YFe2Si2 (I4/mmm): theory against experiment

### Lattice constant a
| source | value | notes |
|---|---|---|
| expt. | 3.91 Å | powder |
| expt. | 3.923 Å | powder X-ray diffraction |
| GGA-PBEsol | 3.918 Å | calculated |
| r²SCAN | 3.955 Å | calculated |

### Lattice constant c
| source | value | notes |
|---|---|---|
| expt. | 9.951 Å | powder X-ray diffraction |
| expt. | 9.92 Å | powder |
| expt. | 9.927 Å | ThCr2Si2 type |
| GGA-PBEsol | 9.441 Å | calculated |
| r²SCAN | 9.43 Å | calculated |